Simulation summary

With DFT-r2SCAN, we obtain for PbRuO4B in No. 62 a density of 7.16 g/cm³, an energy above competing phases of 65 meV/atom and a cohesive energy of 5.45 eV/atom.

Calculations on CuAlO5P in No. 12 with DFT-r2SCAN yield a net moment of 0.00 μB/atom.

Calculations on TaCuS3 in No. 11 with DFT-HSE06 yield a calculated band gap of 1.11 eV. In experiments on TaCuS3 (Pnma), the band gap is 1.24 eV (photoluminescence).

With DFT-r2SCAN, we obtain for FeN in P42/mmc a largest atomic moment of 2.64 μB, a magnetisation of 0.00 T, a size of the spin polarisation at Fermi level of 0.0 % and a lead of parallel spins over the best other order of -17 meV per magnetic atom.

Calculations on InAu2 in No. 62 with DFT-r2SCAN yield a net moment of 0.00 μB/atom.

With DFT-r2SCAN, we obtain for CuLiO in No. 216 an energy of formation of -0.88 eV/atom. When CuLiO (I4/mmm) is measured, the formation enthalpy is -391.1 kJ/mol (powder, 298 K, HCl solution calorimetry at room temperature).

Calculations on Fe2VO5 in C2/c with r2SCAN+U yield an energy of formation of -1.96 eV/atom.

With DFT-r2SCAN, we obtain for VPdBr4 in No. 10 an energy of formation of -0.85 eV/atom.

With LDA against the same mixture, we obtain for L12 Pt3Sc in No. 221 (compare: mixture) an energy in LDA above the mixture of its competing phases of -142 meV per atom.

Calculations on CoBa2O3 in No. 2 with r2SCAN+U yield a net moment of 0.00 μB/atom.

With DFT-r2SCAN, we obtain for Heusler Rh2MnGe in Fm-3m an energy of formation of -0.59 eV/atom.

With RPBE against the same mixture, we obtain for Cu2SrGeSe4 in No. 40 (compare: mixture) an energy in RPBE above the mixture of its competing phases of 7 meV per atom.

Calculations on IrLiS2 in No. 164 with r2SCAN+rVV10 yield a volume of 15.7 Å³/atom.

With DFT-r2SCAN, we obtain for KB2F7 in No. 29 a net moment of 0.00 μB/atom.

Calculations on InKGeTe4 in No. 82 with r2SCAN+rVV10 yield an energy of formation of -0.48 eV/atom.

Calculations on Sr2Co2O5 in Pnma with a test of r2SCAN+U+rVV10's magnetic order (no splitting calculated) yield a mean altermagnetic splitting in HSE06 of 0.000 eV.